In experiments on PbZrO3 (orthorhombic perovskite, Pbam), the bulk modulus is 154 GPa.
Q: What does GGA-PBEsol give for PbZrO3 (Imma)?
A: The B0 is 163 GPa.

Q: What does HSE06 hybrid DFT give for Pt₅Rh (C2/m)?
A: The V/N is 14.9 Å³ per atom.

Task: estimate the r2SCAN+D3(BJ)-ATM result for ordered InAs₀.₄P₀.₆ (R3m) (remark: doubtful: it includes the strain energy of another functional's geometry).
Answer: formation energy per atom -0.36 eV/atom

Q: What does GGA-PBEsol give for Au₂PdSn (I4̄m2)?
A: The elastic stiffness coefficient c13 is 135.5 GPa, the elastic stiffness coefficient c33 is 166.0 GPa, the elastic stiffness coefficient c44 is 23.78 GPa, the polarization-averaged intraband plasma energy is 6.215 eV, the basal-plane Drude plasma energy ħω_p is 6.236 eV and the free-carrier plasma energy in the c direction is 6.175 eV.

Task: estimate the SevenNet-0 (machine-learned potential) result for Al₃As₂GaP₂ (R3m) (remark: without LO-TO splitting).
Answer: highest-frequency Γ mode without LO–TO splitting 400 cm-1

Q: What does MS-PBEl give for InSY₃ (Pm3̄m)?
A: The formation energy per atom is -0.96 eV/atom.

Q: What does MS-B86bl give for SeSiY₂ (P4/mmm) (constrained to the Sc₂SiSe lattice)?
A: The density of electronic states g(E) within roughly 0.2 eV on either side of the Fermi level is 0.186 states/eV per atom and the mean Fermi velocity ⟨vF⟩ is 6.198 10⁵ m/s.

Q: What does HSE06 hybrid DFT give for Ca₄ClHN₂ (R3̄m) (remark: without LO-TO splitting)?
A: The highest-frequency Γ mode without LO–TO splitting is 829 cm-1.

Q: What does AM05 give for Mo₆NbTaTi₄ (Cm)?
A: The density of electronic states g(E) within roughly 0.4 eV on either side of the Fermi level is 0.919 states/eV per atom.

In experiments on SrO (phase not stated), the smallest direct gap is 5.79 eV (2 K, at X).
Task: estimate the GW (G0W0@HSE06) result for strontium oxide (P4₂/mnm).
Answer: calculated minimum vertical band gap 4.184 eV

Task: estimate the HSE06 hybrid DFT result for AgAl₃ (C2/c).
Answer: V/N 16.7 Å³ per atom

Task: estimate the BEEF-vdW result for HgMgSeTe (R3m).
Answer: V/N 32.6 Å³ per atom

Measurements on CdSe (F-43m) find a band gap of 1.7 eV (sphalerite, 300 K, direct).
Task: estimate the HSEsol result for zinc-blende CdSe (F-43m).
Answer: calculated band-gap energy 1.35 eV

As measured, unstrained Cu2MgS4Si (Pmn21) has a volume of 18.83 Å³/atom (293 K, diffraction).
Task: estimate the DFT-LDA result for wurtz-stannite Cu₂MgS₄Si ((001) plane strained biaxially by +1.5%).
Answer: V/N 18.3 Å³ per atom

Task: estimate the mBEEF result for BBr₂KMgO₃Zn (R3).
Answer: formation energy per atom -2.28 eV/atom

Q: What does PBEsol0 give for S₂Sc₂Te (Immm) ((100)-plane biaxial strain: +4.5%, cell clamped out of plane)?
A: The calculated band-gap energy is 2.25 eV.